r2SCAN+rVV10 run on GeS2 in Pa-3, No. 205 finished: cell volume per atom = 17.7 A^3/atom [expt.: GeS2 (I-42d): volume = 22.88 Å³/atom (diffraction)]